Benchmark for Ba2NiUO6 (Fm-3m)

Highest zone-center phonon (calculated without LO-TO splitting). Measurements give 743 cm⁻¹ (powder, Raman). Calculations give 739 cm⁻¹ with r²SCAN+U.

Lattice constant a. In the lab it is 8.336 Å (experimental value quoted from Galasso). Calculations give 8.251 Å with PBEsol.